Computed values

PBEsol ΔSCF, scaled to measurement gives Ba₆Ca₆MgC₁₃O₃₉ in R3, No. 146 an estimated lowest 4f→5d absorption energy of Ce³⁺ of 3.53 eV.